According to r²SCAN, the (310) Hf6Os7Al16 surface (Fm-3m, no. 225) (remark: perhaps lowered by a distortion) has a surface energy of 2.10 J/m². At the r2SCAN, against HSE06's band edges level, a Sb_O center in wolframite-type ScTaO4 shows a peak of the defect's emission of 3.41 eV and a defect's classical barrier to capture of 3.51 eV. At the r²SCAN level, the (0001) surface of Ca2NBr (R-3m) (remark: may be polar) shows a surface energy of 1.43 J/m². At the r2SCAN+rVV10 level, Ag8Au (I4/mmm, no. 139) shows an energy of formation of -0.03 eV per atom. At the r²SCAN level, half-Heusler ZrIrAs shows a density of 10.37 g/cm³, an energy above competing phases of -44 meV/atom and a cohesive energy of 6.29 eV/atom. According to HSE06, CsSbS2 (P2_1/c, no. 14) has a theoretical band gap of 2.61 eV. At the r²SCAN level, UHf2N4 (Cmcm, no. 63) shows a largest atomic moment of 1.36 μB, a magnetisation of 0.00 T and a lead of parallel spins over the best other order of -28 meV per magnetic atom. At the r²SCAN level, PdRh2Se4 (Fd-3m, no. 227) shows a density of 7.42 g/cm³, an energy above competing phases of 2 meV/atom, a cohesive energy of 4.06 eV/atom and a states at Fermi level of 0.46 per eV per atom. According to r²SCAN, La3Au4 (R-3, no. 148) has a shear modulus of 21 GPa and a Young's modulus of 57 GPa. According to r²SCAN, the (100) Rh16TaW7O48 surface (Fmmm, no. 69) has a surface energy of 1.38 J/m². According to r²SCAN, Pd4Si (Cmmm, no. 65) (remark: −1.06 eV and −0.79 eV on other faces) has an adsorption energy of H less that of O by r2SCAN of -1.72 eV. At the r²SCAN level, the (111) CaF2 surface (Fm-3m, no. 225) shows an ionization potential of 8.50 eV. When CaF2 (Fm-3m) is measured, the ionisation energy is 11.96 eV (printed as work function, counted from valence band top). According to r²SCAN, Pb7Ni8FeI8O48 (P1, no. 1) has a density of 6.60 g/cm³, an energy above competing phases of 21 meV/atom and a cohesive energy of 3.67 eV/atom. According to r²SCAN, the (110) Cr3RhN surface (Pm-3m, no. 221) has a work function of 3.79 eV. According to r²SCAN, EuNiN (P4_2/mmc, no. 131) has a shear modulus of 56 GPa and a Young's modulus of 144 GPa. According to r²SCAN, ordered Mg0.2Hg0.8Te (I-4, no. 82) has a volume of 35.0 Å³ per atom. According to r2SCAN+rVV10, ordered Mg0.75Cd0.25Se (Pm-3m, no. 221) has a net moment of 0.00 μB per atom. At the r²SCAN level, Sn5Te6 (C2/m) shows a bulk modulus of 34 GPa. At the r²SCAN level, C15 CaPd2 (Fd-3m) shows a net moment of 0.00 μB per atom. At the DD-r2SCANH with spin-orbit coupling level, Na3Sr3GaAs4 (P6_3mc, no. 186) shows a theoretical band gap of 1.32 eV. At the HSE06 level, Sn2Ge4Te7 (R-3m) shows a theoretical band gap of 0.00 eV. At the r2SCAN+rVV10 level, half-Heusler MgAuSn shows a density of 8.56 g/cm³, an energy above competing phases of -73 meV/atom, a cohesive energy of 3.49 eV/atom and a states at Fermi level of 0.33 per eV per atom. At the r2SCAN, harmonic level, cubic pyrochlore Sc2Ge2O7 shows a lowest optical phonon at Γ (negative if imaginary) by r2SCAN of -23 cm⁻¹, a highest phonon at Γ without the LO shift by r2SCAN of 841 cm⁻¹, a lowest phonon among the waves that double the cell (negative if imaginary) by r2SCAN of -22 cm⁻¹, a most imaginary phonon (negative, or 0 if there is none) by r2SCAN of -23 cm⁻¹ and a top of the phonon spectrum by r2SCAN of 871 cm⁻¹. At the r²SCAN level, the (110) LaIr5Si2 surface (Immm, no. 71) shows a work function of 4.04 eV. At the HSE06 level, ZnCoF6 (R-3, no. 148) shows a largest atomic moment of 3.51 μB, a magnetisation of 0.00 T and a lead of parallel spins over the best other order of -9 meV per magnetic atom. At the r²SCAN level, the (010) La5As4Se surface (Immm, no. 71) shows an adsorption energy of H by r2SCAN of 0.42 eV, an adsorption energy of NH2 by r2SCAN of -0.40 eV and an adsorption energy of H less that of NH2 by r2SCAN of 0.82 eV. At the HSE06 level, ordered Mg0.2Cd0.8S (I-4, no. 82) shows a theoretical band gap of 2.55 eV. At the r2SCAN+U level, NiWO4 (P2/c) shows a bulk modulus of 175 GPa. As measured, it has a bulk modulus of 137 GPa (monoclinic wolframite, powder, high-pressure synchrotron XRD). According to r2SCANh, Ga15BAs12P4 (R3m, no. 160) has a theoretical band gap of 1.79 eV. At the r²SCAN level, the (001) KV3O7 surface (Pmmn, no. 59) shows a surface energy of 0.19 J/m². At the r2SCAN+U level, Fe4Ga2O9 (Cc, no. 9) shows a theoretical band gap of 2.52 eV. At the PBEsol level, the (010) CaRhBi surface (Pnma, no. 62) shows a surface energy of 0.87 J/m².